Calculated properties

Zn4S3O (P-43m) | DFT (PBE) | ΔEf: -0.89 eV atom⁻¹
TiVTe4 (titanium vanadium telluride) (P2/m, monoclinic) | PBE+D3(BJ) | ΔEf: -0.49 eV atom⁻¹
GaAlN2 (P3m1) | DFT (PBE) | ΔEf: -0.93 eV atom⁻¹
B3C6PN2 (P1, triclinic) | PET-OMAD-S (machine-learned potential) | ΔEf: -0.01 eV atom⁻¹
FeNiB (iron nickel boride) (Fmmm, orthorhombic) | PET-OMat-S (machine-learned potential) | ΔEf: -0.26 eV atom⁻¹
CdMg3S3Se (R3m, rhombohedral) | r²SCAN+rVV10 | ΔEf: -1.41 eV atom⁻¹
MoFeCuMg intermetallic (P4mm, tetragonal) | DFT (PBEsol) | ΔEf: 0.31 eV atom⁻¹
HfMoWTiO8 (Pmmm, orthorhombic) | DFT (PBEsol) (remark: doubtful: it includes the strain energy of another functional's geometry) | ΔEf: -2.67 eV atom⁻¹
GaInSb2 (gallium indium antimonide) (P3m1, trigonal) | r²SCAN+D3(BJ) (remark: doubtful: it includes the strain energy of another functional's geometry) | ΔEf: -0.17 eV atom⁻¹
Hf2ZrSnO8 (hafnium zirconium tin oxide) (I-42m, tetragonal) | SevenNet-0 (machine-learned potential) | ΔEf: -2.99 eV atom⁻¹
RhNiAl2 intermetallic (P4/mmm, tetragonal) | r²SCAN+rVV10 (remark: doubtful: it includes the strain energy of another functional's geometry) | ΔEf: -0.90 eV atom⁻¹
YV6Sn6 intermetallic (P6/mmm, hexagonal) | DFT (PBE) | ΔEf: -0.23 eV atom⁻¹
Pd4SiGe3 (Pm, monoclinic) | DFT (PBEsol) | ΔEf: -0.53 eV atom⁻¹
MnFeCo2P2 (manganese iron cobalt phosphide) (Pmn2_1, orthorhombic) | DFT (PBEsol) | ΔEf: -0.69 eV atom⁻¹
β-Li3PO4 (Pmn21) | DFT (PBE) (remark: doubtful: it includes the strain energy of another functional's geometry) | ΔEf: -2.41 eV atom⁻¹; vs experimental value: formation enthalpy = -2096 kJ/mol, or -2.715 eV/atom (powder, 298.15 K, evaluated thermochemical data)
FeNiTlS2 (iron nickel thallium sulfide) (I-4m2, tetragonal) | DFT (PBEsol) (remark: not the ground state) | ΔEf: -0.41 eV atom⁻¹
Sn2S3Se (Pmc21) | PET-OMAD-S (machine-learned potential) (remark: doubtful: it includes the strain energy of another functional's geometry) | ΔEf: -0.41 eV atom⁻¹
Ca12Bi2PSb3O3 (Fmm2, orthorhombic) | DFT (PBEsol) | ΔEf: -1.65 eV atom⁻¹
CaH4CdO4 (P2/m), sheet, 1 layer | PBE+D3(BJ) | ΔEf: -1.45 eV atom⁻¹
BaSrTiNbO6 (Pmmm, orthorhombic) | SevenNet-0 (machine-learned potential) | ΔEf: -2.98 eV atom⁻¹
SnGeSe2 (P2_1/m, monoclinic), two-dimensional crystal, number of layers: 1 | vdW-DF-cx (remark: doubtful: it includes the strain energy of another functional's geometry) | ΔEf: -0.23 eV atom⁻¹
Cs2PtCl5F (I4mm, tetragonal) | DFT (r2SCAN) | ΔEf: -1.66 eV atom⁻¹
Cs2Au2I3Br3 (Fmm2) | DFT (PBEsol) | ΔEf: -1.07 eV atom⁻¹
Hf2Zr2TaNbN6 (C2, monoclinic) | DFT (r2SCAN) (remark: doubtful: it includes the strain energy of another functional's geometry) | ΔEf: -1.69 eV atom⁻¹
bismuth telluride (R-3m, rhombohedral), two-dimensional crystal, number of layers: 1 | DFT (r2SCAN) (remark: doubtful: it includes the strain energy of another functional's geometry) | ΔEf: -0.25 eV atom⁻¹
BaSrZn2O2S2 (Amm2, orthorhombic) | optB88-vdW | ΔEf: -2.11 eV atom⁻¹
KI (Pm-3m) | PBE+SOC (remark: doubtful: it includes the strain energy of another functional's geometry) | ΔEf: -1.70 eV atom⁻¹; vs experimental value: KI (Fm-3m): formation enthalpy = -327.7 kJ/mol (298 K, thermochemical tables)
K6Au2Si3Ge5 (Pm) | optB88-vdW (remark: doubtful: it includes the strain energy of another functional's geometry) | ΔEf: -0.25 eV atom⁻¹
PdNiGe2 (palladium nickel germanide) (Pmn2_1, orthorhombic) | PET-OMat-S (machine-learned potential) | ΔEf: -0.33 eV atom⁻¹
wurtzite mercury sulfide | DFT (r2SCAN) (remark: doubtful: it includes the strain energy of another functional's geometry) | ΔEf: -0.25 eV atom⁻¹; vs experimental value: HgS (phase not stated): formation enthalpy = -58.2 kJ/mol (298 K)
1T-PtSSe, two-dimensional crystal, number of layers: 1 | optB88-vdW (remark: doubtful: it includes the strain energy of another functional's geometry) | ΔEf: -0.32 eV atom⁻¹
Na4BrF3 (Pm-3m, cubic) | DFT (r2SCAN) | ΔEf: -2.45 eV atom⁻¹